formula & space group & system & method & remark & volume [Å³ per atom] & experimental value \\
\hline
AlCrFe$_2$ & P4/mmm, no. 123 & - & r2SCAN & - & 11.0 & - \\
C$_7$H$_8$N$_2$O$_2$ & P-1, no. 2 & - & HSE06+D3(BJ) & - & 9.6 & volume 10.10 Å³/atom (223 K, diffraction) \\
Al$_3$N$_2$Sc$_9$ & P-3m1, no. 164 & under 8 GPa pressure & MACE-MPA-0 (machine-learned potential) & - & 17.3 & - \\
Ba$_2$IrNiZn$_6$ & R-3m, no. 166 & uniaxial strain ∥ [1-100]: -2% & r2SCAN & - & 21.4 & - \\
YAgGa & C2/m & - & PBEsol & - & 20.4 & - \\
Al$_5$AsP$_2$Sb$_2$ & Imm2, no. 44 & - & r2SCAN & - & 24.3 & - \\
Al$_2$Br$_3$FH$_2$ & P3m1, no. 156 & - & r2SCAN+D3(BJ) & - & 15.3 & - \\
MoN$_4$Na$_2$Si & I-4, no. 82 & +4.5% (001) biaxial strain & PET-OMAD-S+D3(BJ) (machine-learned potential) & - & 13.6 & - \\
Ga$_3$Zr$_2$ & Cmcm, no. 63 & - & PBEsol & - & 18.0 & Ga3Zr2 (Fdd2): volume 17.85 Å³/atom (diffraction) \\
AgAuNi$_2$Sb$_4$ & P2/m, no. 10 & - & PBEsol & - & 19.9 & - \\
Fe$_2$Ni$_2$Pt$_3$ & R3m, no. 160 & - & MACE-MPA-0 (machine-learned potential) & - & 13.6 & - \\
As$_2$Co$_2$La & I4/mmm, no. 139 & - & HSE03 & doubtful & 17.0 & volume 17.21 Å³/atom (298 K, diffraction) \\
CSi$_5$ & R32, no. 155 & +0.5% (0001) biaxial strain & PBEsol & - & 16.2 & - \\
Al$_2$GeMgO$_6$ & R3, no. 146 & - & r2SCAN & - & 9.0 & - \\
Ni$_3$O$_4$Sr & Pm-3n, no. 223 & - & PBEsol & - & 10.5 & - \\
SZr & P4/nmm, no. 129 & uniaxial strain ∥ [100]: -2% & PBEsol & - & 17.2 & unstrained SZr (P4/nmm): volume 19.88 Å³/atom (diffraction) \\
Cd$_4$Cs$_2$KP$_4$Rb & C2/m, no. 12 & -1% (010) biaxial strain & PBEsol & - & 29.5 & - \\
CoAlCl6 & C2 & - & r2SCAN+rVV10 & - & 20.8 & - \\
Mg$_5$Se$_4$SnTe$_2$ & Pmm2, no. 25 & - & PET-OMAD-S (machine-learned potential) & - & 23.6 & - \\
Cu2SrSnSe4 & I-42m & - & WC & doubtful: it relaxed to a cell whose proportions differ from the given one's by over 8% & 24.5 & - \\
LaB4C4 & P-6m2 & -1.2% biaxial strain in the (0001) plane & PBEsol & - & 12.5 & - \\
hexagonal Mn3Sn & P63/mmc & - & BEEF-vdW & - & 15.4 & volume 15.77 Å³/atom (diffraction) \\
Au$_7$Nb & Fm-3m, no. 225 & - & HSE06 & - & 17.6 & - \\
thiourea (CH4N2S) & Pnma & +2.4% uniaxial strain along [001] & PET-MAD-S 1.6+D3(BJ) (machine-learned potential) & - & 10.6 & unstrained CH4N2S (Pnma): volume 11.27 Å³/atom (diffraction) \\